Task: estimate the TASK result for the (1 0 0) face of ordered GeS0.5Te0.5 in P21/m, No. 11 (thickness t = 17.3 Å) (remark: doubtful: the cells may differ in a second way, such as a distortion that only some of them made, so their differences needn't come from the stated change).
Answer: computed smallest direct gap 1.312 eV

Task: estimate the GGA-PBEsol result for the (0 1 0) face of double perovskite Sr2LuBiO6 (thickness t = 8.9 Å).
Answer: computed smallest direct gap 0.777 eV

Task: estimate the HISS result for a freestanding sheet of HfSeTe in Cm, No. 8 (thickness 1 layer).
Answer: computed smallest direct gap 0.784 eV

Q: What does EV93 give for a (10-10) thin film of NaSrBi (around 7 Å in thickness, indices relative to the ordered structure's axes, outermost Sr exchanged for Ca)?
A: The computed smallest direct gap is 0.363 eV.

Q: What does r²SCAN give for the (0 1 0) face of ordered Sc0.25In0.25Al0.5N in C2/m, No. 12 (thickness t = 7.6 Å)?
A: The computed smallest direct gap is 0.200 eV.

Q: What does HSE give for the (11-20) face of LiInSe2 in R-3m, No. 166 (thickness t = 11.7 Å)?
A: The computed smallest direct gap is 2.168 eV.
As measured, bulk LiInSe2 (Pna21) has a band gap of 2.83 eV (298 K).

Q: What does HSE give for the (11-20) face of ordered Mg0.5Cd0.5Te in R3m, No. 160 (thickness t = 6.9 Å)?
A: The computed smallest direct gap is 2.707 eV.

Task: estimate the HSE12s result for Mg2C in Fm-3m.
Answer: computed smallest direct gap 2.344 eV

Q: What does r²SCAN give for B3P2As in P3m1, No. 156?
A: The computed smallest direct gap is 2.937 eV.

Q: What does GW (G0W0 from r2SCAN) give for the (0 1 0) face of Sr3SSe2 in Immm, No. 71 (thickness t = 9.2 Å)?
A: The computed smallest direct gap is 4.452 eV.

Task: estimate the r²SCAN result for the (0 1 0) face of GaAl3BAs5 in Imm2, No. 44 (thickness t = 7.7 Å).
Answer: computed smallest direct gap 1.095 eV

Task: estimate the HSE result for the (11-20) surface of In4P2AsSb in P3m1 (4.3 Å film).
Answer: computed smallest direct gap 2.416 eV

Task: estimate the DFT-LDA result for the (110) surface of chalcopyrite AgGaS2 in I-42d (8.0 Å film).
Answer: computed smallest direct gap 1.711 eV
Experimentally, bulk AgGaS2 (I-42d) has a band gap of 2.62 eV (298 K).

Task: estimate the r2SCAN+SOC result for the (0 1 0) face of KZrSe2F in P21/m, No. 11 (thickness t = 3.8 Å).
Answer: computed smallest direct gap 2.312 eV

Task: estimate the DFT-LDA result for the (1 0 0) face of YHOSe in P21/m, No. 11 (thickness t = 10.3 Å).
Answer: computed smallest direct gap 2.433 eV

Task: estimate the HISS result for the (111) surface of Mg8SiSn3 in Pm-3m (11.5 Å film).
Answer: computed smallest direct gap 0.824 eV

Q: What does HSE give for PbO in Pnma, No. 62?
A: The computed smallest direct gap is 2.729 eV.
Experimentally, PbO (P4/nmm) has a smallest direct gap of 2.84 eV (300 K, optical absorption).

Task: estimate the HSE result for the (11-20) surface of K4MgCdSn2 in P-6m2 (10.4 Å film).
Answer: computed smallest direct gap 0.498 eV

Q: What does r2SCAN+D3(BJ) give for SrZrSe3 in Pnma, No. 62?
A: The computed smallest direct gap is 0.467 eV.

Task: estimate the MS0 result for the (010) surface of Ga3AlN2As2 in Cm (8.9 Å film).
Answer: computed smallest direct gap 0.488 eV

Q: What does AM05 give for Cs2VOF5 in I4mm, No. 107?
A: The computed smallest direct gap is 2.948 eV.

Q: What does HSE give for a (010) thin film of SrWO4 (approximately 12 Å thick, indexed in the unit cell of the ordered structure)?
A: The computed smallest direct gap is 5.416 eV.

Task: estimate the r2SCAN+rVV10 result for a freestanding sheet of ordered Hf0.5Zr0.5S1.5Se0.5 in C2/m, No. 12 (5 monolayers).
Answer: computed smallest direct gap 1.110 eV

Q: What does HSE12 give for the (010) surface of Sc3NO3 in P21/m (4.7 Å film)?
A: The computed smallest direct gap is 3.782 eV.

Task: estimate the HSE06+D3(BJ) result for a sheet of Na2ZrCl6 in R-3 (2 layers).
Answer: computed smallest direct gap 5.176 eV and orientationally averaged effective hole mass (harmonic average) 4.687 m0

Task: estimate the N12-SX result for the (0 0 1) face of Cs2HgF4 in I4/mmm, No. 139 (thickness t = 14.2 Å).
Answer: computed smallest direct gap 5.047 eV

Q: What does HSE06@PBE give for ordered MgS0.5Se0.5 in Pmmn, No. 59?
A: The computed smallest direct gap is 2.974 eV.

Task: estimate the GW (G0W0 from r2SCAN) result for the (100) surface of SrCaGe in P4/nmm (17.1 Å film).
Answer: computed smallest direct gap 0.820 eV

Q: What does HSE give for the (1 0 1) face of K2SCl4Br2 in I4/m, No. 87 (thickness t = 22.7 Å)?
A: The computed smallest direct gap is 2.648 eV.

Task: estimate the HSE result for the (0 1 0) face of Hf2N2O in P21/m, No. 11 (thickness t = 3.4 Å).
Answer: computed smallest direct gap 3.298 eV

Task: estimate the HISS result for ordered Ga0.6Al0.4Sb in C2, No. 5.
Answer: computed smallest direct gap 1.784 eV
When Ga0.6Al0.4Sb (alloy, F-43m) is measured, the band gap is 1.16 eV (300 K, cast ingot, p-type 8.6e17 to 2.8e18 cm-3, optical).

Task: estimate the HSE result for Rb3BAs2 in C2/c, No. 15.
Answer: computed smallest direct gap 2.367 eV